{"formula": "monoclinic HgAg₂GeS₃Te", "sg": "Cm, #8", "xc": "HSE", "lattice constant a [angstrom]": 8.332, "lattice parameter b [angstrom]": 8.082, "unit-cell parameter c [angstrom]": 7.241, "density [g/cm3]": 5.850, "average distance from each atom to its closest neighbor [angstrom]": 2.404, "mean separation ⟨d⟩ between germanium and its 3 closest neighbors [angstrom]": 2.236}
{"formula": "CsCrP2S7", "sg": "C2", "case": "Sb substituting for S (site 4 of 4), 1 in 28", "xc": "r²SCAN", "lattice constant a [angstrom]": 8.687, "lattice parameter b [angstrom]": 9.665, "unit-cell parameter c [angstrom]": 7.007, "⟨dNN⟩ at the dopant site [angstrom]": 2.504, "per-atom volume change ΔV/V0 [%]": 1.370}
{"formula": "hexagonal Sc₃Sb₂Te", "sg": "P6₃/mmc, #194", "xc": "r²SCAN", "lattice constant a [angstrom]": 4.168, "unit-cell parameter c [angstrom]": 20.36}
{"formula": "orthorhombic Sc₃Te₄", "sg": "Pbam, #55", "case": "iodine at the tellurium position (4-fold site), substituted fraction x = 1/16", "xc": "r²SCAN", "lattice constant a [angstrom]": 6.793, "lattice parameter b [angstrom]": 14.39, "unit-cell parameter c [angstrom]": 4.157, "average bond length at the dopant site (4 nearest neighbors) [angstrom]": 3.045, "per-atom volume change ΔV/V0 [%]": -0.080}
{"formula": "monoclinic Al₄Ga₄N₇As", "sg": "Cm, #8", "case": "boron at the aluminum position (site 1 of 4), substituted fraction x = 1/8", "xc": "r²SCAN", "lattice constant a [angstrom]": 21.47, "lattice parameter b [angstrom]": 3.265, "unit-cell parameter c [angstrom]": 5.619, "average bond length at the dopant site (4 nearest neighbors) [angstrom]": 1.801, "per-atom volume change ΔV/V0 [%]": -1.814}
{"formula": "tetragonal ordered Sc₀.₆₂₅In₀.₃₇₅N", "sg": "P4mm, #99", "case": "lead at the indium position (site 2 of 3), 16.7% Pb substitution", "xc": "r²SCAN", "lattice constant a [angstrom]": 3.233, "unit-cell parameter c [angstrom]": 18.47, "average bond length at the dopant site (6 nearest neighbors) [angstrom]": 2.363, "per-atom volume change ΔV/V0 [%]": 1.678}
{"formula": "tetragonal NiCo₃Si₄", "sg": "P4/mmm, #123", "xc": "GGA-PBEsol", "lattice constant a [angstrom]": 3.898, "unit-cell parameter c [angstrom]": 5.540}
{"formula": "Ti4GaC2", "sg": "Cmcm", "xc": "r²SCAN", "lattice constant a [angstrom]": 3.152, "lattice parameter b [angstrom]": 10.48, "unit-cell parameter c [angstrom]": 11.01}
{"formula": "tetragonal MoTi₂", "sg": "I4/mmm, #139", "xc": "r²SCAN", "lattice constant a [angstrom]": 3.216, "unit-cell parameter c [angstrom]": 9.539, "density [g/cm3]": 6.454, "average distance from each atom to its closest neighbor [angstrom]": 2.693, "separation of the closest pair of atoms [angstrom]": 2.693}
{"formula": "BaSr5O6", "sg": "C2/m", "xc": "HSE", "lattice constant a [angstrom]": 6.405, "lattice parameter b [angstrom]": 11.10, "unit-cell parameter c [angstrom]": 6.399, "density [g/cm3]": 5.201, "average distance from each atom to its closest neighbor [angstrom]": 2.557, "β (conventional cell) [degrees]": 109.5}
{"formula": "tetragonal Cu₄Ag", "sg": "P4/nmm, #129", "case": "cobalt at the copper position (site 3 of 4), 12.5% Co substitution", "xc": "GGA-PBEsol", "lattice constant a [angstrom]": 2.638, "unit-cell parameter c [angstrom]": 17.75, "average bond length at the dopant site (12 nearest neighbors) [angstrom]": 2.609, "per-atom volume change ΔV/V0 [%]": -0.656}
{"formula": "tetragonal InZr₂Mg", "sg": "P4/mmm, #123", "case": "tin at the indium position, substituted fraction x = 1/8", "xc": "r²SCAN", "lattice constant a [angstrom]": 4.415, "unit-cell parameter c [angstrom]": 4.480, "average bond length at the dopant site (12 nearest neighbors) [angstrom]": 3.136, "per-atom volume change ΔV/V0 [%]": -0.001}
{"formula": "orthorhombic RuSr₂KO₅", "sg": "Immm, #71", "xc": "r²SCAN", "remark": "not the ground state", "lattice constant a [angstrom]": 3.927, "lattice parameter b [angstrom]": 6.125, "unit-cell parameter c [angstrom]": 11.36, "density [g/cm3]": 4.804, "average distance from each atom to its closest neighbor [angstrom]": 2.188, "separation of the closest pair of atoms [angstrom]": 1.963}
{"formula": "La6As2SbBi3", "sg": "P-1", "case": "P substituting for Bi (site 2 of 2), 1 in 9", "xc": "r²SCAN", "lattice constant a [angstrom]": 4.565, "lattice parameter b [angstrom]": 9.152, "unit-cell parameter c [angstrom]": 10.21, "average bond length at the dopant site (6 nearest neighbors) [angstrom]": 3.152, "per-atom volume change ΔV/V0 [%]": -1.323}
{"formula": "tetragonal Co₃WTi₄", "sg": "P4/mmm, #123", "xc": "r²SCAN", "lattice constant a [angstrom]": 3.037, "unit-cell parameter c [angstrom]": 11.87, "density [g/cm3]": 8.380, "average distance from each atom to its closest neighbor [angstrom]": 2.588, "mean separation ⟨d⟩ between tungsten and its 8 closest neighbors [angstrom]": 2.670}
{"formula": "D03 Fe₃Si", "xc": "GGA-PBEsol", "lattice constant a [angstrom]": 5.529, "lab value": "a = 5.644 Å (diffraction)"}
{"formula": "tetragonal VTiO₄", "sg": "I4₁md, #109", "xc": "r²SCAN", "lattice constant a [angstrom]": 6.446, "unit-cell parameter c [angstrom]": 5.851, "density [g/cm3]": 4.448, "average distance from each atom to its closest neighbor [angstrom]": 1.843, "separation of the closest pair of atoms [angstrom]": 1.832}
{"formula": "Ir2RhCo4Ni", "sg": "P4/mmm", "xc": "GGA-PBEsol", "lattice constant a [angstrom]": 3.638, "unit-cell parameter c [angstrom]": 7.036}
{"formula": "stannite-type HgCu₂GeS₄", "case": "cadmium at the copper position, substituted fraction x = 1/8", "xc": "r²SCAN", "lattice constant a [angstrom]": 5.610, "unit-cell parameter c [angstrom]": 10.46, "average bond length at the dopant site (4 nearest neighbors) [angstrom]": 2.529, "per-atom volume change ΔV/V0 [%]": 3.382}
{"formula": "CdIn2O4", "sg": "I41/amd", "case": "As substituting for Cd, 1 in 4", "xc": "r²SCAN", "lattice constant a [angstrom]": 6.502, "unit-cell parameter c [angstrom]": 9.350, "average bond length at the dopant site (4 nearest neighbors) [angstrom]": 2.088, "per-atom volume change ΔV/V0 [%]": 1.383}
{"formula": "ThFeH6", "sg": "R-3m", "case": "U substituting for Th, 1 in 4", "xc": "GGA-PBEsol", "lattice constant a [angstrom]": 4.336, "unit-cell parameter c [angstrom]": 10.69, "average bond length at the dopant site (12 nearest neighbors) [angstrom]": 2.330, "per-atom volume change ΔV/V0 [%]": -2.248}
{"formula": "orthorhombic ZnCu₄Sr₂Si₃", "sg": "C222, #21", "case": "gallium at the silicon position (4-fold site), substituted fraction x = 1/9", "xc": "r²SCAN", "lattice constant a [angstrom]": 5.964, "lattice parameter b [angstrom]": 5.966, "unit-cell parameter c [angstrom]": 9.887, "average bond length at the dopant site (4 nearest neighbors) [angstrom]": 2.536, "per-atom volume change ΔV/V0 [%]": 0.730}
{"formula": "tetragonal ordered Ge₀.₃₇₅Si₀.₆₂₅", "sg": "I-42m, #121", "xc": "r²SCAN", "lattice constant a [angstrom]": 5.519, "unit-cell parameter c [angstrom]": 11.04}
{"formula": "hexagonal Ti₅Si₃O", "sg": "P6₃/mcm, #193", "xc": "r²SCAN", "lattice constant a [angstrom]": 7.407, "unit-cell parameter c [angstrom]": 5.123}
{"formula": "MgPt6Pd", "sg": "Fm-3m", "xc": "r²SCAN", "lattice constant a [angstrom]": 7.856}
{"formula": "monoclinic Al₇Fe₅La", "sg": "C2, #5", "case": "lead at the aluminum position (next to 7 Al, 6 Fe and 1 La), substituted fraction x = 1/14", "xc": "GGA-PBEsol", "lattice constant a [angstrom]": 10.11, "lattice parameter b [angstrom]": 8.723, "unit-cell parameter c [angstrom]": 5.024, "average bond length at the dopant site (14 nearest neighbors) [angstrom]": 2.914, "per-atom volume change ΔV/V0 [%]": 2.700}
{"formula": "monoclinic Ru₂Sr₂As₂N", "sg": "C2/m, #12", "case": "germanium at the arsenic position, substituted fraction x = 1/8", "xc": "r²SCAN", "lattice constant a [angstrom]": 11.50, "lattice parameter b [angstrom]": 4.011, "unit-cell parameter c [angstrom]": 7.236, "average bond length at the dopant site (3 nearest neighbors) [angstrom]": 2.460, "per-atom volume change ΔV/V0 [%]": 0.088}
{"formula": "orthorhombic GaSb", "sg": "Cmc2₁, #36", "xc": "r²SCAN", "lattice constant a [angstrom]": 4.321, "lattice parameter b [angstrom]": 7.483, "unit-cell parameter c [angstrom]": 7.130, "density [g/cm3]": 5.517, "average distance from each atom to its closest neighbor [angstrom]": 2.652, "mean separation ⟨d⟩ between antimony and its 4 closest neighbors [angstrom]": 2.655, "lab value": "GaSb (zincblende, F-43m): density = 5.63 g/cm³ (300 K)"}
{"formula": "tetragonal CuAgPS₄", "sg": "I-4, #82", "case": "arsenic at the phosphorus position, substituted fraction x = 1/5", "xc": "r²SCAN", "lattice constant a [angstrom]": 5.922, "unit-cell parameter c [angstrom]": 8.698, "average bond length at the dopant site (4 nearest neighbors) [angstrom]": 2.187, "per-atom volume change ΔV/V0 [%]": 0.751}
{"formula": "Y4Au3Zn", "sg": "P4/mmm", "xc": "r²SCAN", "lattice constant a [angstrom]": 3.590, "unit-cell parameter c [angstrom]": 14.22, "density [g/cm3]": 9.164, "average distance from each atom to its closest neighbor [angstrom]": 3.086, "mean separation ⟨d⟩ between gold and its 8 closest neighbors [angstrom]": 3.103}
{"formula": "Ti3Pt2NiGe3", "sg": "Imm2", "xc": "r²SCAN", "lattice constant a [angstrom]": 4.124, "lattice parameter b [angstrom]": 12.37, "unit-cell parameter c [angstrom]": 5.874, "density [g/cm3]": 8.980, "average distance from each atom to its closest neighbor [angstrom]": 2.484, "separation of the closest pair of atoms [angstrom]": 2.452}
{"formula": "tetragonal In₅AgY", "sg": "P4/mmm, #123", "case": "cadmium at the silver position, substituted fraction x = 1/4", "xc": "r²SCAN", "lattice constant a [angstrom]": 4.865, "unit-cell parameter c [angstrom]": 7.378, "average bond length at the dopant site (8 nearest neighbors) [angstrom]": 2.934, "per-atom volume change ΔV/V0 [%]": 1.437}